r²SCAN-L gives Hf12Ir3Pt (Fm-3) a density of states within about 0.4 eV of the Fermi level of 1.092 states/eV per atom.
HSE12s gives the (101̄0) surface of Sr₂Mg₆Zn₃ (P6̄2m) (t_film = 14.7 Å) a work function of 3.20 eV.
PBEsol+DMFT predicts that the (110) surface of VCrMnGe (F4̄3m) (t_film = 4.1 Å) has a largest lasting moment of a d shell in the paramagnet of 2.280 μB and a largest instantaneous moment of a d shell of 2.978 μB.
HSE06 gives N substituting for O (site 1 of 2) in Pb2SeO4F2 (C2/c) (1 in 16) a lattice constant a of 14.41 Å, a lattice constant b of 4.681 Å, a lattice constant c of 8.798 Å, a mean distance from the doped site to its nearest neighbour of 1.757 Å and a change in volume per atom of 0.433 %.
HSE06 predicts that cadmium incorporated on the aluminum sublattice (CdAl) in Hf₆PtAl₂ (P6̄2m) (1 of 6 replaced) has a density of states within about 0.4 eV of the Fermi level of 0.658 states/eV per atom.
r²SCAN gives the (010) surface of PdPt₃Ge₂ (Pmc2₁) (t_film = 15.2 Å) a mean distance to the nearest neighbour of 2.462 Å, a distance between the film's outermost nuclei of 13.29 Å and a shortest distance between two atoms of 2.395 Å.
HSE06 predicts that germanium incorporated on the indium sublattice (GeIn) in a sheet of InS (1 of 18 replaced) has an electron affinity of 4.52 eV.
SevenNet-l3i5 (machine-learned potential) gives FeSi₄As₂P₂ (P1) an energy of mixing from FeSi4P4 and FeSi4As4 in the P1 structure of 4.904 meV/atom.
HISS gives TaMo₃S₆Te₂ (Cm) a theoretical band gap of 0.00 eV.
PBEsol+DMFT predicts that Mn₃Si₂ (R3̄m) has a largest lasting moment of a d shell in the paramagnet of 1.745 μB and a largest instantaneous moment of a d shell of 2.541 μB.
r²SCAN gives a neutral arsenic monovacancy (VAs) (site 2 of 4) in In₅GaP₂As₄ (P3m1) (48-atom host supercell) (remark: doubtful) a net spin moment of the cell of 0.333 μB and a largest spin moment on one atom of 0.030 μB.
mBEEF predicts that palladium incorporated on the titanium sublattice (PdTi) in beta-Ti₃Au (1 of 24 replaced) (remark: doubtful: it includes the strain energy of another functional's geometry) has a substitution energy of -0.43 eV.
WC gives MnFe₂F₈ (I4̄2m) (remark: not the ground state; doubtful: the result may owe much to the strain of another method's geometry) a magnetic moment of 1.35 μB per atom.
mBEEF predicts that the (112̄0) surface of KLiHgF₆ (P312) (t_film = 8.1 Å) (remark: doubtful: the cells may differ in a second way, such as a distortion that only some of them made, so their differences needn't come from the stated change) has an electron affinity of 8.03 eV.
r²SCAN predicts that the (110) surface of Hf₂MnIn (P4/mmm) (t_film = 8.9 Å) has a surface energy of 1.79 J/m².
r²SCAN gives the neutral iron self-interstitial (Feᵢ) in RbAg₂FeV₂O₈ (P3̄) (42-atom host supercell) (remark: not the ground state) a largest shift of a host atom of 0.900 Å.
HSE06 predicts that RhCu3Ga3 (P63/m) has a theoretical band gap of 0.00 eV.
r²SCAN gives the (100) surface of Rh₂Pd₁₃ (P1̄) (t_film = 9.0 Å) a density of states within about 0.2 eV of the Fermi level of 1.159 states/eV per atom and a spin polarisation near the Fermi level of -49.05 %.
mBEEF gives Ag substituting for Hf in cotunnite HfO2 (Pnma) (1 in 8) a theoretical widest gap near the Fermi level of 3.382 eV and a theoretical gap between filled and empty levels of 0.503 eV. Experimentally, undoped HfO2 (monoclinic, P21/c) has a band gap of 5.7 eV.
r²SCAN predicts that half-Heusler MnPtSn (F-43m) has a lattice constant a of 6.202 Å, a density of 10.27 g/cm³, a mean distance to the nearest neighbour of 2.686 Å and a mean distance from Pt to its 8 nearest neighbours of 2.686 Å. As measured, it has a = 6.25 Å (cubic half-Heusler, 300 K, powder XRD).
MS1 gives silver incorporated on the copper sublattice (AgCu) (site 2 of 3) in SrCa₂Cu₉ (C2/m) (1 of 27 replaced) a density of states within about 0.4 eV of the Fermi level of 0.412 states/eV per atom.
r²SCAN50 gives selenium incorporated on the oxygen sublattice (SeO) (site 5 of 5) in B-type Y₂O₃ (1 of 18 replaced) a theoretical widest gap near the Fermi level of 7.941 eV and a theoretical gap between filled and empty levels of 7.941 eV. When undoped Y2O3 (cubic, Ia-3) is measured, the band gap is 5.6 eV.
HSE06 gives Sc₆Al₂CN (I4/mmm) a density of states within about 0.4 eV of the Fermi level of 0.280 states/eV per atom.
DD-r²SCANH predicts that strontium incorporated on the lanthanum sublattice (SrLa) in Cs₂LaLuS₄ (P3̄m1) (1 of 4 replaced) (remark: doubtful: the k-mesh, or the interpolation on it, may be too coarse) has a theoretical widest gap near the Fermi level of 3.370 eV.